DFT (PBE) predicts that ordered W₀.₇₅Mo₀.₂₅ (P2/m) (applied [001]–[010] shear of +3%) has an E_strained − E_unstrained of 6.340 meV atom⁻¹ and a σ_shear of 4.126 GPa.
DFT (PBEsol) gives HfAu3 (R-3m) a density of states within about 0.4 eV of the Fermi energy of 0.640 states/eV per atom.
GFN1-xTB (tight binding) gives Ga3AlN4 (Pm) (-0.75% biaxial strain in the (001) plane) a volume per atom of 12.7 Å³ per atom.
PET-MAD-S 1.6 (machine-learned potential) predicts that YNbC₂ (R3̄m) has a volume per atom of 13.4 Å³ per atom.
Experiment gives unstrained PbTiO3 (I4/m) a volume of 14.65 Å³/atom (293 K, diffraction). PET-MAD-S 1.6 (machine-learned potential) predicts that pre-perovskite PbTiO₃ (I4/m) (biaxially strained by -0.75% in the (001) plane) has a volume per atom of 14.5 Å³ per atom.
Experiment gives TaB2 (P6/mmm) a band gap of 0 eV (metallic, no gap). optB88-vdW gives AlB2-type TaB₂ (P6/mmm) a calculated bandgap energy of 0.00 eV.
PBE+D3(BJ) predicts that AuAlF4 (Cmmm) has a ΔE_f of -2.30 eV/atom.
DFT (PBE) predicts that Sn2Ge3Si3 (Pm) has a ΔE_f of 0.12 eV/atom.
In experiments on unstrained ZrO2 (monoclinic, P21/c), the smallest direct gap is 5.3 eV (electron energy loss spectroscopy). HSE06@PBE gives rutile-type ZrO₂ (biaxially strained by -0.75% in the (001) plane) a calculated direct band gap of 5.633 eV.
Experiment gives W0.5Mo0.5S2 (alloy, P63/mmc) a smallest direct gap of 1.86 eV (300 K, A exciton transition energy, exciton binding not added). PBE+D3(BJ) gives ordered W₀.₅Mo₀.₅S₂ (C2/m) a calculated direct band gap of 1.552 eV.
PET-OMat-S (machine-learned potential) predicts that ordered Ta₀.₂₅Nb₀.₇₅N (Cmmm) has a wavenumber of the lowest-lying optical phonon at the Brillouin zone centre (negative if imaginary) of -285.4 1/cm.
DFT (PBE) gives ordered Ga₀.₄Al₀.₆P₀.₆As₀.₄ (Cm) a reciprocal of the direction-averaged inverse hole effective mass of 0.239 m_0.
RPBE gives Ba₂OI₂ (Cmmm) a calculated bandgap energy of 2.89 eV.
DFT-LDA predicts that InSbSe₂Te (R3m) has a volume per atom of 26.6 Å³ per atom.
DFT (PBEsol) gives ordered Cd₀.₇₅Hg₀.₂₅S (P3m1) (with the lattice vectors of Cd₃HgSe₄) a wavenumber of the lowest-lying optical phonon at the Brillouin zone centre (negative if imaginary) of 27.79 1/cm.
DFT (PBE) gives Ga₂BAs₃ (P3m1) (biaxially strained by -1% in the (0001) plane) an E_strained − E_unstrained of 2.250 meV atom⁻¹ and an avg. in-plane stress (+ = tension) of -1.696 GPa.
DFT (PBE) predicts that YGaAlN3 (P3m1) (on the lattice of ScGaAlN3) has a CBM effective mass of 0.26 m_0.
DFT (PBE) gives Hf₃BC₂ (I4/mmm) a wavenumber of the lowest-lying optical phonon at the Brillouin zone centre (negative if imaginary) of 123.0 1/cm.
PBE+D3(BJ) predicts that PbBi₆Te₁₀ (R3̄m) has a calculated direct band gap of 0.303 eV.
DFT (PBE) gives Al₃PNSb (Imm2) a density ρ of 3.604 g/cm3, an average nearest-neighbour interatomic distance of 2.228 Å, a lattice parameter a of 3.673 Å, a unit-cell edge length b of 3.861 Å, a unit-cell edge length c of 16.09 Å and an avg. 1NN shell distance (Al site) of 2.253 Å.
DFT (PBE) predicts that ordered PbS₀.₅Se₀.₂₅Te₀.₂₅ (P2/m) (remark: doubtful) has a CBM effective mass of 0.14 m_0.
GLLB-SC predicts that Li₂W₂O₇ (P1̄) (remark: doubtful) has a reciprocal of the direction-averaged inverse hole effective mass of 5.831 m_0.
DFT (PBE) gives FeCuIr₄Se₈ (F4̄3m) (uniaxial strain ∥ [001]: +0.5%) (remark: not the ground state) a density ρ of 8.821 g/cm3, an average nearest-neighbour interatomic distance of 2.467 Å, a min. Se–1NN distance of 2.446 Å, a maximum distance from Se to its first-shell neighbors of 2.526 Å and a ⟨ε_⊥⟩ of -0.154 %.
DFT (PBEsol) predicts that a 2D sheet of PtSSe has an ionization energy of 5.87 eV.